Formula & Symmetry & System & Theory & Remark & Result & measured \\
\hline
GdNi2P2 & I4/mmm & -1.6% uniaxial strain along [100] & DFT (PBEsol) & - & net moment 1.38 μB/atom & - \\
tetragonal ZrNi2In5 & #139 & - & DFT (r2SCAN) & - & lattice constant a 4.342 Å; lattice constant c 15.90 Å; density 8.673 g/cm³; mean distance to the nearest neighbour 2.734 Å; shortest distance from In to its first shell of neighbours 2.622 Å; longest distance from In to its first shell of neighbours 3.216 Å & - \\
monoclinic YMn3Ga9 & #12 & uniaxial [001] strain of +3% & DFT (r2SCAN) & doubtful & volume 16.3 Å³/atom & - \\
cubic MnGe & #198 & uniaxial [001] strain of -1.5% & DFT-LDA & - & theoretical band gap 0.00 eV & unstrained MnGe (P213): band gap = 0 eV (a metal, no gap) \\
B2 TiRu & #221 & - & SCAN & - & density of states within about 0.2 eV of the Fermi level 0.209 states/eV per atom; mean Fermi velocity 7.679 10⁵ m/s & - \\
C14H16Cl2N2O6 & P-1 & -2.4% biaxial strain in the (100) plane & rVV10 & - & volume 9.3 Å³/atom & unstrained C14H16Cl2N2O6 (P-1): volume = 9.91 Å³/atom (180 K, diffraction) \\
tetragonal Ag2CoSiTe4 & #121 & biaxial ε_∥ = +2.4%, (001) plane & DFT (r2SCAN) & - & lattice constant a 6.179 Å; lattice constant c 12.47 Å; density 5.673 g/cm³; mean distance to the nearest neighbour 2.628 Å; shortest distance from Si to its first shell of neighbours 2.570 Å; longest distance from Si to its first shell of neighbours 2.570 Å & - \\
BaSrMg2In6 & C222 & -4.5% biaxial strain in the (001) plane & hybrid DFT (HSE06) & - & theoretical band gap 0.00 eV & - \\
NbSnS3Se & P3m1 & on the lattice of NbPtS3Se & DFT (r2SCAN) & - & theoretical band gap 0.00 eV & - \\
BiAsS3 & R3m & - & r²SCAN+D3(BJ) & - & volume 23.1 Å³/atom & - \\
SiCl4 & I-43m & - & SevenNet-l3i5+D3(BJ) (machine-learned potential) & - & volume 33.4 Å³/atom & - \\
cubic Cs2KRhCl6 & #225 & - & AM05 & - & mean electron mass 0.89 m_e & - \\
HfSn3S7Se & R3m & - & hybrid DFT (HSE06) & - & theoretical band gap 1.54 eV & - \\
PbCdS2 & P3m1 & at 2 GPa & DFT (r2SCAN) & doubtful & hole mass (harmonic mean over directions) 0.661 m_e & - \\
monoclinic C2H5N3O3 & #9 & - & HISS & - & theoretical band gap 5.26 eV & - \\
trigonal HfTi3Pb2 & #164 & in the HfTi3Sn2 lattice & DFT (r2SCAN) & - & mean distance to the nearest neighbour 2.795 Å; mean distance from the Pb site to its 11 nearest neighbours 2.984 Å & - \\